When NiSi (Pnma) is measured, the volume is 12.09 Å³/atom (diffraction). the RPA on the volume (on r²SCAN's orbitals) gives ε-FeSi-type NiSi a volume in the random-phase approximation of 11.41 A^3/atom. the RPA on the volume (on r²SCAN's orbitals) gives CuYSe₂ (P3m1, #156) a volume in the random-phase approximation of 22.55 A^3/atom. the RPA on the volume (on r²SCAN's orbitals) predicts that SiB₂O₅ (P3₁21, #152) has a volume in the random-phase approximation of 11.08 A^3/atom. the RPA on the volume (on r²SCAN's orbitals) predicts that ordered Ga₀.₅Al₁.₅O₃ (P-1, #2) has a volume in the random-phase approximation of 9.67 A^3/atom. In the lab, FeB (Pnma) shows a volume of 8.23 Å³/atom (300 K, diffraction). the RPA on the volume (on r²SCAN's orbitals) predicts that B27 FeB has a volume in the random-phase approximation of 8.28 A^3/atom. the RPA on the volume (on r²SCAN's orbitals) predicts that Y₂CaPo₄ (C2/m, #12) has a volume in the random-phase approximation of 36.26 A^3/atom. the RPA on the volume (on r²SCAN's orbitals) predicts that NiTh₂P₂ (P6₃/mmc, #194) has a volume in the random-phase approximation of 20.62 A^3/atom. the RPA on the volume (on r²SCAN's orbitals) predicts that TaZr₈N₉ (I4/mmm, #139) has a volume in the random-phase approximation of 11.76 A^3/atom. the RPA on the volume (on r²SCAN's orbitals) predicts that HgCuAgSiS₄ (I-4, #82) has a volume in the random-phase approximation of 20.69 A^3/atom. the RPA on the volume (on r²SCAN's orbitals) gives CsRb2TlAt4 (R-3m) a volume in the random-phase approximation of 51.19 A^3/atom. the RPA on the volume (on r²SCAN's orbitals) gives Th₂SrH₆ (P-3m1, #164) a volume in the random-phase approximation of 14.11 A^3/atom. the RPA on the volume (on r²SCAN's orbitals) predicts that Mn4O5(OH)3 (Cm) has a volume in the random-phase approximation of 8.71 A^3/atom. Measurements on AlLiCl4 (P21/c) find a volume of 24.63 Å³/atom (diffraction). the RPA on the volume (on r²SCAN's orbitals) gives AlLiCl₄ (I-4, #82) a volume in the random-phase approximation of 25.65 A^3/atom. the RPA on the volume (on r²SCAN's orbitals) predicts that AgCs₂I (Fm-3m, #225) has a volume in the random-phase approximation of 45.08 A^3/atom. the RPA on the volume (on r²SCAN's orbitals) gives Al₃O₅H (C2/c, #15) a volume in the random-phase approximation of 7.87 A^3/atom. Measurements on NaBaBO3 (C2/m) find a volume of 13.51 Å³/atom (diffraction). the RPA on the volume (on PBEsol's orbitals) gives NaBaBO3 (C2/m) a volume in the random-phase approximation of 13.52 A^3/atom. the RPA on the volume (on r²SCAN's orbitals) predicts that Th₂C₂Sb (C2/c, #15) has a volume in the random-phase approximation of 21.82 A^3/atom. the RPA on the volume (on r²SCAN's orbitals) gives ScSi (Immm) a volume in the random-phase approximation of 18.71 A^3/atom. the RPA on the volume (on r²SCAN's orbitals) gives Th₄Sr₂H₁₃ (Pmmm, #47) a volume in the random-phase approximation of 13.07 A^3/atom. the RPA on the volume (on r²SCAN's orbitals) gives B₁₄Se₅ (P2₁/m, #11) a volume in the random-phase approximation of 12.90 A^3/atom. the RPA on the volume (on r²SCAN's orbitals) predicts that Mg₂SrO₃ (Immm, #71) has a volume in the random-phase approximation of 12.15 A^3/atom. the RPA on the volume (on r²SCAN's orbitals) predicts that GaKSiO₄ (P31c, #159) has a volume in the random-phase approximation of 14.71 A^3/atom. Experimentally, CsICl2 (R-3m) has a volume of 35.27 Å³/atom (diffraction). the RPA on the volume (on r²SCAN's orbitals) gives CsICl₂ (R-3m, #166) a volume in the random-phase approximation of 34.36 A^3/atom. the RPA on the volume (on r²SCAN's orbitals) gives MgCN₂ (P6₃/mmc, #194) a volume in the random-phase approximation of 10.84 A^3/atom.